formula, space group, case, functional, remark, result, experimental value
PdBr2, C2/m, -, optB86b-vdW, -, total magnetic moment per atom 0.00 μB/atom, -
Na3AlP2, Ibam, -, PBE, -, crystallographic density D_x 1.91 g/cm^3; decomposition energy (negative if stable) -68 meV per atom; E_coh 2.81 eV/atom, "density = 1.94 g/cm³ (orthorhombic, X-ray density)"
Ag3AsS4, Pmn21, -, r2SCAN, -, atomic volume 22.6 Å³/atom, volume = 22.33 Å³/atom (diffraction)
3R-LaCuO2, -, -, r2SCAN, -, calculated band gap E_g 2.74 eV, -
Cs2PdI2Cl4, I4/mmm, -, r2SCAN+rVV10, -, calculated direct band gap 1.07 eV, -
NaPO3 (sodium metaphosphate), P21/c, -, HSE06, -, calculated band gap E_g 7.28 eV, -
Tl2Ag2TeS, P21/m, -, r2SCAN+rVV10, -, crystallographic density D_x 8.75 g/cm^3; decomposition energy (negative if stable) 11 meV per atom; E_coh 3.02 eV/atom, -
V4O2NH, Pm, -, r2SCAN, -, total magnetic moment per atom 0.09 μB/atom, -
PaCo2Si2, I4/mmm, -, "the Hubbard-I limit (on PBEsol, with multiplets scaled as the lanthanides' are)", -, valence state of the f-block ion (Hubbard-I limit) 4; Hubbard-I excitation energy for fⁿ → fⁿ⁺¹ + valence-band hole 2.3 eV, -
ZrMn4As2, P42/mnm, -, r2SCAN, -, crystallographic density D_x 7.28 g/cm^3; decomposition energy (negative if stable) 87 meV per atom; E_coh 3.93 eV/atom; DOS at E_F 0.71 per eV per atom, -
NaSbO3 (sodium antimonate), Fddd, -, HSE06, -, calculated band gap E_g 4.32 eV, "NaSbO3 (ilmenite, R-3): band gap = 3.6 eV"
Tm6C2O5, R-3m, -, r2SCAN, 4f levels left out, calculated band gap E_g 0.55 eV, -
As, P-3m1, -, r2SCAN, -, total magnetic moment per atom 0.00 μB/atom, -
ZnCo2S4, C2/m, -, HSE06, -, calculated direct band gap 1.43 eV, -
β-magnesium dichloride, P-3m1, -, r2SCAN+rVV10, -, crystallographic density D_x 2.39 g/cm^3; decomposition energy (negative if stable) -1445 meV per atom; E_coh 3.71 eV/atom, "MgCl2 (R-3m): cohesive energy = 1032.4 kJ/mol (298.15 K, atomisation enthalpy at 298 K); MgCl2 (hexagonal, R-3m): density = 2.325 g/cm³ (observed)"
Li3Y3FeSb2, P-62m, -, PBE, -, E_form -0.48 eV/atom, -
AgInTe2 (silver indium telluride), Pmc21, -, r2SCAN with spin-orbit coupling, -, r²SCAN spin-splitting energy ΔE at the VBM 1 meV; r2SCAN-calculated Rashba SOC parameter α of the VB edge 0.29 eV Å; r²SCAN VB-edge uniaxial spin fraction 99 %; overall weight of one spin axis in the VB-edge spin texture with the r2SCAN meta-GGA 97 %; CB-edge spin splitting Δ_c from r2SCAN 1 meV, -
Ba2CdH6, P-3m1, -, HSE06, -, calculated direct band gap 2.40 eV; crystallographic density D_x 4.99 g/cm^3; decomposition energy (negative if stable) 24 meV per atom, -
Na5Mn6Sb4As2, Cmm2, -, r2SCAN, -, crystallographic density D_x 4.38 g/cm^3; decomposition energy (negative if stable) 50 meV per atom; E_coh 2.88 eV/atom; DOS at E_F 0.29 per eV per atom, -
Cs6Fe4O9, P1, -, HSE06, -, bandgap calculated with the HSE06 hybrid functional 3.73 eV, -
PtGeS, Pca21, -, HSE06, -, calculated direct band gap 2.01 eV, -
BiBr3 (bismuth tribromide), R-3c, -, r2SCAN+D4, -, atomic volume 33.8 Å³/atom, BiBr3 (C2/m): volume = 36.37 Å³/atom (diffraction)
VO2, I4/m, -, r2SCAN+U, -, crystallographic density D_x 3.82 g/cm^3; decomposition energy (negative if stable) 51 meV per atom, VO2 (P21/c): density = 4.65 g/cm³
NiCr2O7 (nickel dichromate), P21, -, PBE, -, total magnetic moment per atom 0.00 μB/atom, -
PbVO3, P4mm, -, r2SCAN+U, -, bulk modulus B_0 65 GPa, -
NaPbVO4, P-1, ISPIN = 1, r2SCAN, -, E_form -2.13 eV/atom, -
Ta7Ni7B2P5, Amm2, compare: mixture, PBEsol against the same mixture, -, PBEsol energy relative to the mixture of competing phases 23 meV per atom, -
Rb2PdSb2, Cmcm, -, HSE06, -, calculated direct band gap 1.55 eV, -
PtCr2O8, C2/m, -, r2SCAN+rVV10, -, E_form -1.39 eV/atom, -
Na2S2O7 (disodium disulfate), C2, -, r2SCAN, -, crystallographic density D_x 2.23 g/cm^3; E_coh 4.24 eV/atom, Na2S2O7 (P-1): density = 2.658 g/cm³ (298 K)
AgMnF4, I41md, -, PBE, -, atomic volume 15.3 Å³/atom, -
K2MgGeS4, I-4, -, r2SCAN, -, E_form -1.22 eV/atom, -